{"formula": "cadmium zinc sulfide (Cd3ZnS4)", "sg": "#160", "case": "(11-20) facet, 6.0 Å thick film", "xc": "HSE06", "⟨dNN⟩ [Å]": 2.414, "geometric slab thickness excluding atomic radii [Å]": 4.434, "separation of the closest pair of atoms [Å]": 2.263}
{"formula": "intermetallic Mg2CoZn3", "sg": "#166", "case": "neutral vacant Co site, periodic cell with 24 atoms", "xc": "BEEF-vdW", "DOS near EF (about ±0.4 eV) [states/eV per atom]": 0.517, "spin polarization near the Fermi level [%]": -19.84, "total spin magnetic moment of the cell [Bohr magnetons]": 2.263, "maximum site-projected spin moment [Bohr magnetons]": 0.741}
{"formula": "(100) CeCuOTe surface", "sg": "#129", "case": "8.1 Å thick film", "xc": "HSEsol", "net spin moment [Bohr magnetons per atom]": 0.25}
{"formula": "indium aluminum antimonide (In2AlSb3)", "sg": "#1", "case": "Zn substitutional on Al, 1 of 6 replaced", "xc": "HSE06", "substitution energy E_sub [eV]": -0.04}
{"formula": "cation-ordered rock-salt Li3NbO4", "case": "Ga substitutional on Nb, 1 of 4 replaced", "xc": "LDA", "remark": "doubtful: it includes the strain energy of another functional's geometry", "substitution energy E_sub [eV]": 8.30}
{"formula": "gallium aluminum antimonide (Ga5Al3Sb8)", "sg": "#38", "case": "neutral vacant Ga site (site 2 of 3), 32 atoms per supercell, pure elements as reference", "xc": "optB86b-vdW", "remark": "doubtful: it includes the strain energy of another functional's geometry", "formation energy E_f [eV]": 1.93}
{"formula": "BaZnGa", "sg": "P63/mmc", "case": "(11-20) surface, 6.5 Å film", "xc": "r2SCAN+SOC", "remark": "doubtful", "DOS near EF (about ±0.2 eV) [states/eV per atom]": 0.654}
{"formula": "(100) intermetallic Co2Cu5 surface", "sg": "#12", "case": "8.2 Å thick film", "xc": "r2SCAN+rVV10", "electron work function [eV]": 4.70}
{"formula": "barium molybdenum selenide (BaMo3Se3)", "sg": "#176", "case": "(10-10) facet, 7.7 Å thick film", "xc": "PBEsol", "DOS near EF (about ±0.2 eV) [states/eV per atom]": 0.357}
{"formula": "lanthanum palladium bismuth antimonide (La2Pd4BiSb3)", "sg": "#115", "xc": "HSE06", "DOS near EF (about ±0.4 eV) [states/eV per atom]": 0.341}
{"formula": "In3Ga4P5As2", "sg": "#160", "xc": "LDA", "calculated HOMO-LUMO gap [eV]": 0.062}
{"formula": "Zn2SSe", "sg": "Pmm2", "case": "neutral Li interstitial, 24-atom cell, from the pure elements", "xc": "HSE06", "remark": "doubtful: it includes the strain energy of another functional's geometry", "formation energy E_f [eV]": 1.49}
{"formula": "barium calcium molybdenum oxide (Ba2CaMoO6)", "sg": "#12", "case": "(010) facet, 5.9 Å thick film", "xc": "PBEsol", "E_surf [J/m^2]": 0.87}
{"formula": "(10-10) intermetallic CaZnIn surface", "sg": "#189", "case": "18.8 Å thick film", "xc": "HSE06", "DOS near EF (about ±0.2 eV) [states/eV per atom]": 0.431}
{"formula": "IrSn2Pb2", "sg": "Pnc2", "xc": "SCAN+rVV10", "remark": "doubtful: it includes the strain energy of another functional's geometry", "E_mix (ref. IrSn4 and IrPb4, both P4/nbm) [meV atom⁻¹]": 11.22}
{"formula": "intermetallic MnAl", "sg": "#123", "xc": "HSE06", "DOS near EF (about ±0.4 eV) [states/eV per atom]": 0.366, "spin polarization near the Fermi level [%]": -45.29, "maximum site-projected spin moment [Bohr magnetons]": 3.912, "experiment": "MnAl (τ, P4/mmm): ordered moment = 1.94 μB (for Mn)"}
{"formula": "Si2Se", "case": "sheet", "xc": "SG4", "calculated HOMO-LUMO gap [eV]": 0.092}
{"formula": "Ca2Cu4AlGe3", "sg": "P-4m2", "case": "neutral Cu vacancy (site 3 of 3), 30-atom cell", "xc": "PBEsol", "DOS near EF (about ±0.4 eV) [states/eV per atom]": 0.415}
{"formula": "(0001) intermetallic CoAl3 surface", "sg": "#194", "case": "7.5 Å thick film", "xc": "BEEF-vdW", "electron work function [eV]": 3.87}
{"formula": "ilmenite-type CuVO3", "sg": "#148", "xc": "DD-RSH-CAM", "calculated bandgap [eV]": 1.60}
{"formula": "cadmium rhodium oxide (CdRh2O4)", "sg": "#227", "xc": "r²SCAN", "a-axis length [Å]": 8.815, "experiment": "a = 8.722 Å (powder, experimental value quoted from earlier work)"}
{"formula": "lanthanum cadmium oxide (La3CdO4)", "sg": "#221", "case": "P substitutional on O (next to 6 La), doped with 25% phosphorus", "xc": "HSEsol", "DOS near EF (about ±0.4 eV) [states/eV per atom]": 0.287}
{"formula": "Bi3SbO7", "sg": "#2", "case": "Mg substitutional on Bi (6-fold site), 1 of 12 replaced", "xc": "HSE12s", "calculated largest eigenvalue gap in the neighborhood of the Fermi level [eV]": 2.645, "calculated HOMO-LUMO gap [eV]": 1.042, "total spin magnetic moment of the cell [Bohr magnetons]": 1, "maximum site-projected spin moment [Bohr magnetons]": 0.204, "experiment": "undoped Bi3SbO7 (P-1): band gap = 2.71 eV (powder, UV-vis diffuse reflectance)"}
{"formula": "chromium palladium telluride (Cr2PdTe6)", "sg": "#162", "case": "sheet, 1-layer-thick film", "xc": "vdW-DF-C09", "remark": "doubtful: it includes the strain energy of another functional's geometry", "formation energy from the elements [eV atom⁻¹]": 0.00}
{"formula": "Hf5Sn3", "sg": "P63/mcm", "case": "neutral Sn interstitial, 32-atom cell", "xc": "BEEF-vdW", "DOS near EF (about ±0.4 eV) [states/eV per atom]": 0.554}
{"formula": "SrCaSi4", "sg": "P-3m1", "case": "(11-20) surface, 7.8 Å film", "xc": "BEEF-vdW", "DOS near EF (about ±0.2 eV) [states/eV per atom]": 0.347}
{"formula": "zirconium nitride (Zr2N)", "sg": "#141", "case": "(001) facet, 11.9 Å thick film", "xc": "r²SCAN", "E_surf [J/m^2]": 1.82}
{"formula": "PtS2Cl2", "sg": "C2/m", "case": "sheet, 1 layer", "xc": "rVV10", "formation energy from the elements [eV atom⁻¹]": -0.46}
{"formula": "SnPb5S3Se3", "sg": "#8", "xc": "r²SCAN", "density ρ [g cm⁻³]": 7.393, "⟨dNN⟩ [Å]": 2.931, "a-axis length [Å]": 22.25, "cell parameter along the b axis [Å]": 4.276, "c lattice constant [Å]": 7.436, "conventional-cell β [°]": 109.2}
{"formula": "Hf8InGaC4Te2", "sg": "Imm2", "xc": "MACE-MPA-0 (machine-learned potential)", "formation energy from the elements [eV atom⁻¹]": -0.82}
{"formula": "Sr2Pd3Au3Ga2", "sg": "C2/m", "xc": "r²SCAN", "DOS near EF (about ±0.4 eV) [states/eV per atom]": 0.380}
{"formula": "intermetallic TiRh2Al8", "sg": "#71", "case": "neutral vacant Al site (next to 7 Al, 3 Rh and 1 Ti), periodic cell with 33 atoms", "xc": "r²SCAN", "average outward breathing displacement of the defect's nearest neighbours [Å]": -0.034, "maximum change in position of a host atom [Å]": 0.230}